## D1a WNi4
r2SCAN results
remark: without LO-TO splitting
highest-frequency Γ mode without LO–TO splitting: 271 cm⁻¹

## Y6AlGaSe4 (space group C2/m, No. 12)
WC results
calculated electronic band gap: 0.00 eV

## WRu4Al3 (space group I4/mmm, No. 139), -0.75% strain applied along the [100] axis
r2SCAN+D3(BJ) results
electronic DOS in a window of about ±0.2 eV centered on the Fermi energy: 0.289 states/eV per atom
longitudinal stress in uniaxial tension (+) or compression (−): -2.764 GPa

## TiTeS (space group Cm)
HSE06+D3(BJ) results
mean atomic volume: 22.1 Å³ per atom

## Ca2Zn2SiAs (space group P-6m2, No. 187)
PET-OMAD-S (machine-learned potential) results
mean atomic volume: 20.8 Å³ per atom

## Hg5SSeTe3 (space group R3m)
LDA results
remark: doubtful: it includes the strain energy of another functional's geometry
enthalpy of formation: -0.11 eV atom⁻¹

## SiP (space group R3m)
r2SCAN+rVV10 results
mean atomic volume: 20.6 Å³ per atom
experimental value: SiP (Cmc21): volume 20.64 Å³/atom (293 K, diffraction)

## Sb2S2Te (space group R-3m, No. 166), +1.5% (0001) biaxial strain
DD-r2SCANH results
calculated electronic band gap: 0.91 eV

## TiMoSi3C5 (space group P3m1, No. 156), +1% (0001) biaxial strain
PET-OMat-S (machine-learned potential) results
strain energy per atom: 2.469 meV/atom
mean in-plane normal stress in the tension-positive convention: 3.480 GPa

## K2Ga2S2TeSe (space group Pm)
PBEsol0 results
calculated electronic band gap: 2.54 eV

## copper (space group Fm-3m, No. 225), strained +5.4% in shear between [001] and [110]
vdW-DF2 results
electronic DOS in a window of about ±0.2 eV centered on the Fermi energy: 0.294 states/eV per atom
average Fermi velocity: 11.59 10⁵ m/s
directionally averaged bare plasma frequency: 9.022 eV
orientationally averaged ρλ figure of merit: 7.096 10⁻¹⁶ Ω m²
τ_shear: 3.828 GPa
experimental value: unstrained Cu (Fm-3m): plasma energy 9.04 eV (unscreened Drude value)

## Ti2WNi (space group Fm-3m)
PBEsol results
enthalpy of formation: -0.19 eV atom⁻¹